27R-carborundum (-1.5% uniaxial strain parallel to [1-100]) was studied in DFT-PBE, where its strain-induced change in total energy equals 3.477 meV per atom and its uniaxial stress σ (positive in tension) equals -7.029 GPa. Pb4S3Se (space group Imm2) was studied in DFT-PBE (remark: doubtful: it includes the strain energy of another functional's geometry), where its ΔH_f equals -0.5 eV/atom. Within PBE+D3(BJ), Bi₂TeI (space group R-3m, no. 166) (under biaxial strain of -2.4% in the (0001) plane) is found to have a cell length a of 4.290 Å, a lattice constant c of 54.12 Å, a density of 7.768 g/cc, a mean nearest-neighbour distance of 3.089 Å, a shortest Bi–neighbor distance in the first coordination shell of 3.022 Å and a distance from bismuth to the furthest atom in its first coordination sphere of 3.264 Å. Experiment gives unstrained Bi2TeI (R-3m) a = 4.38 Å (XRD). BaAl₂ZrO₆ (space group I-42m, no. 121) was studied in rigid-ion Morse (force field), where its volume equals 11 A^3/atom. CaCO3 (space group Pnma) was studied in DFT-PBE, where its cell length a equals 6.668 Å, its cell parameter along the b axis equals 8.522 Å, its lattice constant c equals 4.543 Å, its density equals 2.575 g/cc, its mean nearest-neighbour distance equals 1.515 Å and its shortest Ca–neighbor distance in the first coordination shell equals 2.384 Å. Experiment gives it a = 5.742, b = 4.961, c = 7.97 Å (diffraction, on the paper's own axes) and a density of 2.929 g/cm³ (aragonite, Pmcn setting, X-ray diffraction). HfTa2NbN4 (space group P3m1) (P3m1 order with 10% unlike pairs) was studied in DFT-r2SCAN, where its calculated band-gap energy equals 0.0 eV. BaSi2 (space group P6/mmm) was studied in PBE+D3(BJ), where its θ_D from the mean sound velocity equals 258.2 K. When BaSi2 (Pnma) is measured, the Debye temperature is 260 K. Within PBE+D3, InGa4Sb5 (space group I-4m2) is found to have a volume of 31 A^3/atom. A two-dimensional (2D) nanosheet of Ga₆TeS₂Se₃ was studied in DFT-r2SCAN, where its calculated E_g (direct) equals 2.505 eV. Within DFT-PBE, Ga₄AlAs₄Sb (space group Imm2, no. 44) (-2.4% uniaxial strain parallel to [001]) is found to have a strain-induced change in total energy of 3.014 meV per atom and a uniaxial stress σ (positive in tension) of -1.566 GPa. Within DFT-PBEsol, In2AlAs3 (space group Cc) (-2% biaxial strain in the (010) plane) is found to have a distance from arsenic to the furthest atom in its first coordination sphere of 2.628 Å and a strain component in the direction normal to (010) of 1.504 %. A two-dimensional (2D) nanosheet of germanium(IV) sulfide (GeS₂) (uniaxial strain of +1.5% in the sheet plane, transverse to the shortest primitive vector) was studied in HSE06@PBE, where its calculated E_g (direct) equals 2.754 eV.